DFT results

formula  symmetry  case  theory  volume [Å³ per atom]  expt.
C1 Ge2 Si9  P3m1  -  PET-MAD-S 1.6 (machine-learned potential)  19  -
Ga1 Ge1 La1  P-6m2  -  DFT-PBE  24  -
cotunnite-type SrH2  -  -  WC  14  volume = 14.93 Å³/atom (293 K, diffraction)
Pb1 S2 Sn1  Fd-3m  -  DFT-PBEsol  25  -
Hf1 Nb3 O8  C2/m  -  DFT-r2SCAN  12  -
Nd1 Si2 Zn2  I4/mmm  -  PET-OMat-S (machine-learned potential)  18  -
LiCH3O3  Pna21  -1% biaxial strain in the (001) plane  PBE+D3(BJ)  9  -
Mn  Fm-3m  -  PET-OMat-S (machine-learned potential)  11  Mn (I-43m): volume = 12.20 Å³/atom (diffraction)
C1 O6 Si1 Sn1  P2  -  MACE-MPA-0 (machine-learned potential)  14  -
zinc-blende SnC  F-43m  -  SCAN  16  -
As3 In4 P1  P-43m  -  DFT-r2SCAN  28  -
Ge7 Si1  P3m1  biaxially strained by +1% in the (0001) plane  DFT-PBE  24  -